DFT results

We ran EAM (force field) on Ti₂W₅ [Fmmm] and found that its bulk modulus B is 223 GPa.
When AgVTe₃O₁₂ [P2] is calculated with PBE+U, the a-axis length is 5.180 angstrom, the cell parameter along the b axis is 8.461 angstrom, the c lattice constant is 5.273 angstrom and the lattice parameter β (conventional cell) is 94.60 deg.
When Sc2Ge2S5 [P-3m1] is calculated with HSE06, the computed VBM–CBM gap is 1.37 eV.
When Ti₅Al₂C₃ MAX phase is calculated with r2SCAN, the density of states N(E) averaged over approximately EF ± 0.2 eV is 0.293 states/eV per atom.
When ordered KCl₀.₅Br₀.₅ [P4/mmm] (under 4.5 GPa) is calculated with B3LYP, the computed VBM–CBM gap is 6.77 eV.
We ran PBEsol on NbN [Fm3̄m] (in the ZrN lattice) and found that its mean distance to the closest neighbouring atom is 2.277 angstrom and its mean Nb-site bond distance (CN = 6) is 2.277 angstrom.
When ordered Mg₀.₇₅Cd₀.₂₅O [Pm3̄m] (-1% isotropic strain within the (001) plane) is calculated with HSE06@PBE, the computed VBM–CBM gap is 2.63 eV.
When Mg₃SeTe₂ [P3m1] is calculated with RPBE, the electron effective mass m* is 0.21 m0.
We ran SevenNet-0+D3(BJ) (machine-learned potential) on SnZr₂SiO₈ [Cmm2] and found that its lowest optical phonon frequency at Γ (imaginary shown as negative) is 86.23 cm⁻¹.
We ran PBE on Li2InPb [Fm-3m] and found that its longitudinal wave speed cL in a polycrystal is 2.821 km s⁻¹, its transverse elastic wave velocity in the polycrystal is 1.479 km s⁻¹ and its Debye temperature from elastic constants is 178.4 K.
When a two-dimensional (2D) nanosheet of InTe is calculated with HSE06@PBE, the E_vac − E_CBM is 3.48 eV.
We ran TPSS on tr6-CaSi₂ and found that its computed VBM–CBM gap is 0.00 eV. Experimentally, it has a band gap of 0 eV (6-layer polytype, metallic, no gap).